formula, symmetry, case, measured, method, remark, result
Nb2W3C2N3, Pm, +2% biaxial strain parallel to (010), -, DFT-LDA, -, volume 10.6 Å^3/atom
Mo-Co compound MoCo2, Fd-3m, -, -, GGA-PBEsol, -, magnetic moment per atom 0.38 Bohr magnetons per atom
Ta3NbC4, Cmmm, +1.5% uniaxial strain along [001], -, GGA-PBE, -, density of states N(E) averaged over approximately EF ± 0.2 eV 0.329 states/eV per atom; uniaxial stress σ (positive in tension) 7.250 GPa
Cd2Ge2N3Cl3, R3, -, -, r2SCAN meta-GGA, -, lattice parameter a 5.657 Å; lattice constant c 18.13 Å; ρ 5.142 g/cm^3; average distance from each atom to its closest neighbor 2.134 Å
Co-Rh compound CoRh, P-6m2, -, -, GGA-PBE, -, ρ 10.47 g/cm^3; average distance from each atom to its closest neighbor 2.600 Å; lattice parameter a 2.658 Å; lattice constant c 4.197 Å; mean distance d_avg of the 12 nearest atoms from the Rh site 2.629 Å
SnTiO3, Amm2, at 10 GPa, -, GGA-PBEsol, -, volume 11.6 Å^3/atom
Mg2Cd2Se3Te, Cm, +2.4% biaxial strain parallel to (001), -, GGA-PBE, -, volume 30.5 Å^3/atom
ZnSiN2 (zinc silicon nitride), P-6m2, at a pressure of 3 GPa, -, PBE+D4, -, density of states N(E) averaged over approximately EF ± 0.2 eV 0.263 states/eV per atom; avg. Fermi velocity vF 5.243 10⁵ m/s
Ge2CN4, Aea2, on the lattice of Si2CN4, -, GGA-PBEsol, doubtful, mean distance d_avg of the 4 nearest atoms from the Ge site 1.831 Å
K-Eu-Pd-Ag compound KEuPd5Ag5, Cmm2, -, -, r2SCAN meta-GGA, -, formation energy -0.22 eV atom⁻¹
ZrO2 (zirconium dioxide), P42/nmc, -0.5% [001] uniaxial strain, unstrained ZrO2 (P42/nmc): volume = 11.13 Å³/atom (diffraction), rigid-ion Morse (force field), doubtful, volume 11.0 Å^3/atom
zirconium titanium nitride ZrTiN2, P4/mmm, -, -, rSCAN, doubtful: it includes the strain energy of another functional's geometry, ΔE relative to P-6m2 -62.78 meV per atom